According to GGA-PBE, defect chalcopyrite CdGa2Te4 [I-4] (uniaxially strained by +1.5% along [001]) has a volume of 34 Å³/atom. Experimentally, unstrained CdGa2Te4 (I-4) has a volume of 31.32 Å³/atom (diffraction). At the GGA-PBEsol level, BiP3Se2Te4 [Imm2] shows a volume of 24 Å³/atom. At the PET-OMAD-S (machine-learned potential) level, BaNi2As2 [C2/m] (-1.2% equibiaxial strain in (001)) shows a volume of 19 Å³/atom. According to GGA-PBEsol, NbNi3 [Pm-3m] (at 7.5 GPa) has a volume of 12 Å³/atom. When NbNi3 (Pmmn) at ambient pressure is measured, the volume is 12.44 Å³/atom (diffraction). According to GGA-PBEsol, MnSe [Cmcm] has a volume of 18 Å³/atom. When MnSe (P63mc) is measured, the volume is 24.70 Å³/atom (diffraction). At the PBEsol+D3 level, In4As3Sb [Amm2] (-1.5% biaxial strain in the (001) plane) shows a volume of 29 Å³/atom. At the GGA-PBEsol level, ZrTi2N3 [P-3m1] (-1.5% equibiaxial strain in (10-10)) shows a volume of 10 Å³/atom. At the PET-OMat-S (machine-learned potential) level, Nb2O4Se [C2/m] (under 6 GPa pressure) shows a volume of 21 Å³/atom. According to SevenNet-0 (machine-learned potential), defect chalcopyrite CdAl2Se4 (+2.4% equibiaxial strain in (001)) has a volume of 27 Å³/atom. As measured, unstrained CdAl2Se4 (I-4) has a volume of 25.20 Å³/atom (diffraction). According to PBE+D3(BJ), SnHf2MoS8 [P3m1] has a volume of 21 Å³/atom. At the GGA-PBEsol level, IrCo2CuAl2 [P-4m2] shows a volume of 15 Å³/atom. At the LAK level, ScNbO4 [P-4m2] (under 5 GPa pressure) shows a volume of 11 Å³/atom.